First-principles data

Ge2SbAlSe5 in P3m1 | DFT (LDA) | theoretical band gap 0.3 eV
WTaSi<sub>4</sub>, (010) film, thickness ≈ 8 Å, indexed as {001} in the underlying tetragonal cell | LDA (VWN) | theoretical band gap 0.0 eV
(0001)-oriented hcp Fe surface in P6<sub>3</sub>/mmc, thickness t = 5.7 Å | DFT-PBEsol (remark: doubtful) | theoretical band gap 0.0 eV; vs experiment: bulk Fe (Im-3m): band gap = 0 eV (a metal, no gap)
(11-20)-oriented BiKS<sub>2</sub> surface in R-3m, thickness t = 10.4 Å | hybrid DFT (HSE06) | theoretical band gap 1.8 eV; vs experiment: bulk BiKS2 (R-3m): band gap = 1.55 eV (powder, diffuse reflectance)
(11-20)-oriented Cd<sub>2</sub>SSe surface in R-3m, thickness t = 4.0 Å | DFT (r2SCAN) | theoretical band gap 1.4 eV
PbSnCs<sub>2</sub>F<sub>6</sub> in P4/mmm | HSE06@PBE | theoretical band gap 2.8 eV
ZrO<sub>2</sub>, (100) film, thickness ≈ 7 Å | HSEsol | theoretical band gap 5.0 eV
(010)-oriented WV surface in Cmmm, thickness t = 6.6 Å | DFT-PBE | theoretical band gap 0.0 eV
YScIn2N4 in C2/m, (010) surface, 8.4 Å film | DFT-PBE | theoretical band gap 0.0 eV
SnGeS<sub>2</sub>Se<sub>2</sub> in Pm, sheet, 2-layer | r2SCAN+D3(BJ) | theoretical band gap 0.5 eV
LuLa<sub>3</sub>O<sub>6</sub> in Cm | DFT-PBE | theoretical band gap 3.9 eV
AlGaSc<sub>2</sub>O<sub>6</sub> in R3 | PBE0 | theoretical band gap 7.0 eV
ZnSiTe<sub>3</sub> in R3m, sheet, 3-layer | DFT (LDA) | theoretical band gap 0.0 eV
RhTe2 in Pa-3, (001) surface, 6.4 Å film | DFT-PBEsol | theoretical band gap 0.0 eV; vs experiment: bulk RhTe2 (pyrite type, Pa-3): band gap = 0 eV (a metal, no gap)
(11-20)-oriented wurtzite CdO surface in P6<sub>3</sub>mc, thickness t = 7.3 Å | DFT (LDA) | theoretical band gap 0.7 eV; vs experiment: bulk CdO (phase not stated): band gap = 0.84 eV (indirect)
(010)-oriented Al<sub>2</sub>GaPAs<sub>2</sub> surface in Imm2, thickness t = 6.0 Å | DFT-PBE | theoretical band gap 0.5 eV
rock-salt CdS in Fm-3m | DFT-PBE | theoretical band gap 0.3 eV; vs experiment: CdS (hexagonal (greenockite)): band gap = 2.42 eV (direct)
CdPO<sub>3</sub> in R3 | HSE06@PBE | theoretical band gap 2.3 eV
SnSiO4 in Cmmm | PBE0@PBE | theoretical band gap 4.7 eV
AlOCl in Pmmn, sheet, 2-layer | r2SCAN+D3(BJ) | theoretical band gap 6.9 eV
AlInCu<sub>2</sub>O<sub>4</sub> in C2/m | DFT-PBEsol | theoretical band gap 1.0 eV
(001)-oriented rock-salt CaSe surface in Fm-3m, thickness t = 11.8 Å | HSE06@PBE | theoretical band gap 3.3 eV; vs experiment: bulk CaSe (NaCl type, Fm-3m): band gap = 3.85 eV (single crystal, 2 K, indirect, X conduction band to Γ valence band)
GeSi<sub>2</sub> in C2/m | DFT-PBEsol | theoretical band gap 0.4 eV
Na2ZnHgAs2 in P-4m2 | HSEsol | theoretical band gap 0.2 eV